{"compound": "Na2 Pt1 Se2", "space_group": "#36", "method": "HSE", "computed smallest direct band-gap energy Eg,dir [eV]": 2.40}
{"compound": "BaSF", "space_group": "Cmce", "method": "HSE", "computed smallest direct band-gap energy Eg,dir [eV]": 3.37, "observed": "BaSF (C2/m): band gap = 2.7 eV (optical reflectance)"}
{"compound": "Lu1 Na1 Sn1", "space_group": "#62", "method": "HSE", "computed smallest direct band-gap energy Eg,dir [eV]": 1.14}
{"compound": "NaTaN2", "space_group": "R-3m", "method": "HSE", "computed smallest direct band-gap energy Eg,dir [eV]": 2.92}
{"compound": "samarium cobaltate", "space_group": "#62", "method": "GGA-PBE", "remark": "4f levels left out", "computed smallest direct band-gap energy Eg,dir [eV]": 0.26}
{"compound": "Bi2 Ga1 Mn1 O6", "space_group": "#7", "method": "r²SCAN+U+rVV10", "computed smallest direct band-gap energy Eg,dir [eV]": 0.32}